Computed values

When rhombohedral tantalum disulfide in R-3m (ε_biax = -2.4% in the (0001) plane) is calculated with r2SCAN+D3(BJ), the theoretical E_gap is 0.00 eV.
We ran r2SCAN-L on trigonal N₆NbTiZr₄ in P3m1 and found that its DOS within ~0.4 eV of E_F is 0.373 states/eV per atom.
When Ca3MoO6 in R-3 is calculated with LDA, the conduction-band effective mass is 1.55 m_e.
When monoclinic AgBi₃Sn₂ in Cc is calculated with PBEsol, the mean atomic volume is 36.5 A^3/atom.
We ran TM on rhombohedral AsGa₂In₂P₃ in R3m and found that its E_f is -0.21 eV atom⁻¹.
We ran PBEsol on tetragonal lithium peroxide in P4₂/mnm (-0.8% [100] uniaxial strain) (remark: without LO-TO splitting) and found that its top zone-centre optical mode is 880 cm⁻¹. Measurements on unstrained LiO (P63/mmc) find a highest zone-centre phonon of 790 cm⁻¹ (powder, Raman).
We ran SCAN on tetragonal AsGa₂InP₂ in I-4m2 (remark: doubtful: it includes the strain energy of another functional's geometry) and found that its E_f is -0.37 eV atom⁻¹.
We ran r2SCAN+SOC on tetragonal Cu₂FeNi in I-4m2 and found that its DOS within ~0.2 eV of E_F is 0.636 states/eV per atom, its largest atomic spin magnetic moment is 3.163 Bohr magnetons and its largest single-atom μ_orb (magnitude) is 0.054 Bohr magnetons.